## Mg2AgCuAs2 (P-4m2), (001) surface, 13.3 Å film
vdW-DF2 results
work function: 3.46 eV

## tetragonal germanium (P43212, no. 96), (001)-oriented surface, d_slab = 7.0 Å, hydrogen termination
r2SCAN results
ionization potential: 5.38 eV

## monoclinic Zr6CN5 (P2/m, no. 10), O at the N position (site 3 of 3), 1/10 substitution
r2SCAN results
substitution energy: -1.59 eV

## orthorhombic ordered W0.5Mo0.5N (Imm2, no. 44)
PBE results
volume: 10.3 Å³ per atom

## AlN, (110) film, about 9 Å thick, with Ga for the outermost Al
PBE0@PBE results
computed band gap: 2.19 eV

## tetragonal potassium pentafluoroaluminate (P4/mmm, no. 123)
PBEsol results
lattice constant a: 5.905 Å
lattice constant c: 3.701 Å
density: 2.576 g/cm³
mean distance to the nearest neighbour: 2.055 Å
mean distance from K to its 10 nearest neighbours: 2.834 Å
expt.: a = 5.965, c = 3.699 Å (diffraction); K2AlF5 (K2AlF5-3, orthorhombic Pbcn): density 2.97 g/cm³ (single crystal, 293 K, X-ray density, single-crystal X-ray diffraction)

## rhombohedral CsBe2BO3F2 (R32, no. 155), N at the O position, 1/12 substitution
r2SCAN results
lattice constant a: 4.477 Å
lattice constant c: 21.34 Å
mean distance from the doped site to its nearest neighbour: 1.445 Å
change in volume per atom: 0.535 %

## antifluorite sodium telluride, (111)-oriented surface, 16.4 Å thick
MACE-MPA-0 (machine-learned potential) results
surface energy: 0.21 J/m²

## delta-dinickel silicide
WC results
density of states within about 0.4 eV of the Fermi level: 0.425 states/eV per atom

## tetragonal calcium selenate (I41/a, no. 88)
HSE06@PBE results
computed band gap: 5.52 eV

## orthorhombic Hf3ZnN (Cmcm, no. 63), neutral Hf vacancy (14-fold site), 30-site supercell
LDA results
density of states within about 0.4 eV of the Fermi level: 0.643 states/eV per atom

## monoclinic ordered Ga0.4Al0.6P (Cm, no. 8)
r2SCAN0 results
computed widest gap near the Fermi level: 3.145 eV
computed gap between filled and empty levels: 3.145 eV

## hexagonal Tl3Cl2I (P-6m2, no. 187), neutral Tl vacancy (7-fold site), 24-atom cell, chemical potentials of the pure elements
LDA results
remark: doubtful: it includes the strain energy of another functional's geometry
formation energy: 1.90 eV

## monoclinic Ni3Sn4 (C2/m, no. 12)
r2SCAN results
lattice constant a: 12.18 Å
lattice constant b: 4.064 Å
lattice constant c: 5.204 Å
density: 8.690 g/cm³
mean distance to the nearest neighbour: 2.586 Å
β of the conventional cell: 105.1 °
expt.: a = 12.214, b = 4.06, c = 5.219 Å (diffraction, on the paper's own axes), density 8.65 g/cm³ (298 K)

## SnSiS2Se2 (C2)
GLLB-SC results
hole mass (harmonic mean over directions): 0.728 m_e

## Co2PBr (P-6m2), (11-20) surface, 4.9 Å film
PBEsol results
work function: 4.73 eV

## PbCdTe2 (R3m), sheet, 2 layers
PBE+D3(BJ) results
remark: doubtful
electron affinity: 4.32 eV

## anduoite (ruthenium diarsenide), Mn at the Ru position, 1/8 substitution
PBE results
remark: doubtful
net spin moment of the cell: 1 μB

## MoP (P63/mmc), neutral P-on-Mo antisite (site 2 of 2), 32-atom cell, Mo-rich
LDA results
remark: doubtful: it includes the strain energy of another functional's geometry
formation energy: 4.94 eV

## orthorhombic PdNiSi2 (Pmc21, no. 26), (010)-oriented surface, 11.7 Å thick
PBEsol results
surface energy: 2.04 J/m²

## orthorhombic HfWO4 (Cmmm, no. 65)
RPBE results
density of states within about 0.2 eV of the Fermi level: 0.794 states/eV per atom

## orthorhombic Fe3CoPdNi (Amm2, no. 38), (010)-oriented surface, 7.3 Å thick
rev-vdW-DF2 results
net magnetic moment: 1.81 μB per atom

## Ge3SSeTe (P3m1), (11-20) surface, 5.9 Å film
PET-OMAD-S (machine-learned potential) results
surface energy: 0.48 J/m²

## vanadium diselenide, Br at the Se position in a sheet, 4.17% Br-doped
PBE results
density of states within about 0.4 eV of the Fermi level: 0.601 states/eV per atom
spin polarisation near the Fermi level: 9.08 %
net spin moment of the cell: 7.267 μB